First-principles data

1. SnSSe, sheet, +2% biaxial strain in its plane: DFT-PBEsol (remark: doubtful) E_vac − E_CBM 5.5 eV
2. Ba2InCrO5 (barium indium chromium oxide) (#46): PBE+U maximum atom-resolved spin moment 2.790 μ_B
3. Pb3ZrTi2O9 (lead zirconium titanium oxide) (#25): SCAN (remark: doubtful: it includes the strain energy of another functional's geometry) formation enthalpy -2.7 eV/atom
4. Bi2Ba4PN (#38): DFT-PBE (remark: doubtful) DOS within ~0.2 eV of EF 0.430 states/eV per atom
5. Zn5MgSe3Te3 (#156), under +2.25% shear between [11-20] and [0001]: HSE06@PBE calculated smallest direct gap 1.542 eV
6. chalcopyrite LiInTe2 (I-42d): PET-OMat-S+D3(BJ) (machine-learned potential) cell volume per atom 32 Å³/atom
7. ordered GaSe0.5S0.5 (#186): PBE+D3(BJ) polycrystalline shear modulus in the Voigt-Reuss-Hill approximation 20.23 GPa, VRH Young's modulus 50.19 GPa, elastic tensor component C11 99.91 GPa, elastic tensor component C12 25.00 GPa, elastic tensor component C13 9.53 GPa
8. ordered Mg0.5Zn0.5O (#160), biaxial ε∥ = +1.6%, (0001) plane: DFT-PBEsol total energy per atom referenced to zero strain 4.511 meV atom⁻¹, mean in-plane stress σ∥ (positive = tensile) 3.952 GPa
9. Fe4Ni (Fmmm): DFT (LDA) (remark: doubtful: it includes the strain energy of another functional's geometry) formation enthalpy 0.0 eV/atom
10. ordered PbS0.5Se0.5 (#166): DFT-PBEsol cell volume per atom 27 Å³/atom
11. KSbO3 (R-3): DFT-PBEsol cell volume per atom 15 Å³/atom; vs lab value: volume = 15.11 Å³/atom (diffraction)
12. SnGeO4 (P21/c), +1% biaxial strain in the (001) plane: DFT-PBE hole eff. mass (directional harmonic avg.) 1.563 m0, total energy per atom referenced to zero strain 1.747 meV atom⁻¹, mean in-plane stress σ∥ (positive = tensile) 2.783 GPa
13. Na3SI (#221), geometry optimized from trigonal R32: DFT-PBE cell volume per atom 30 Å³/atom
14. ZrWS3Se (#156), biaxial ε∥ = -2.4%, (0001) plane: PBE+D3(BJ) total energy per atom referenced to zero strain 16.72 meV atom⁻¹, mean in-plane stress σ∥ (positive = tensile) -5.757 GPa
15. Mg6S4SeTe (P3m1): DFT-PBEsol compression modulus 51 GPa
16. SnGeSe4 (P2/m), -3% biaxial strain in the (100) plane: PBE+D3(BJ) a-axis lattice constant 6.115 Å, b-axis length 3.611 Å, cell parameter along the c axis 6.273 Å, calculated density 6.081 g cm⁻³, nearest-neighbor distance averaged over all atoms 2.589 Å, shortest center-to-vertex distance in the Ge coordination polyhedron 2.573 Å
17. ZrHfS2Se2 (#6), uniaxially strained by +0.8% along [010]: PBE+D3(BJ) longest Zr bond length in the first coordination shell 2.694 Å, average transverse strain -0.146 %
18. Th2SbN2 (#139): DFT (LDA) DOS within ~0.2 eV of EF 0.196 states/eV per atom
19. Ti8C5 (R-3m), -0.5% biaxial strain in the (11-20) plane: DFT-PBEsol cell volume per atom 12 Å³/atom
20. Ti4C3N (#166), biaxial ε∥ = -2.25%, (0001) plane: MACE-MPA-0 (machine-learned potential) total energy per atom referenced to zero strain 19.76 meV atom⁻¹, mean in-plane stress σ∥ (positive = tensile) -14.44 GPa
21. Rb2Sn2H5Br (P4/mmm), at 1 GPa: r²SCAN+rVV10 cell volume per atom 20 Å³/atom
22. Ti4CN3 (Pm-3m), -0.5% uniaxial strain along [110]: DFT-PBEsol DOS within ~0.2 eV of EF 0.360 states/eV per atom, total energy per atom referenced to zero strain 0.372 meV atom⁻¹, uniaxial stress (+ tensile, − compressive) -2.433 GPa
23. Pt2SSe3 (Pm): GFN1-xTB (tight binding) (remark: doubtful: it relaxed to a cell whose proportions differ from the given one's by over 8%) cell volume per atom 19 Å³/atom
24. ordered Hf0.6Zr0.4N (#139): DFT-PBEsol elastic tensor component C33 608.8 GPa, elastic tensor component C44 125.6 GPa, Poisson's ratio (Voigt–Reuss–Hill average) 0.256, polycrystalline longitudinal sound velocity 6.649 km/s, vt (polycrystal) 3.807 km/s, Debye temperature (elastic) 557.6 K